DFT results

crystal & symmetry & theory & ion-clamped dielectric constant & ε_0 − ε_∞ & refractive index & birefringence magnitude & reflectance in the transparent region below the gap & electronic polarizability [Å³ per formula unit] & measured \\
\hline
aluminium phosphate & C2 & r2SCAN & 2.02 & 1.53 & 1.42 & 0.009 & 0.030 & 5.89 & AlPO4 (P3221): electronic permittivity = 2.35 (along c, optical value quoted from Weber's handbook); AlPO4 (berlinite, P3121): refractive index = 1.524 (mean of ordinary and extraordinary indices, wavelength not clearly stated) \\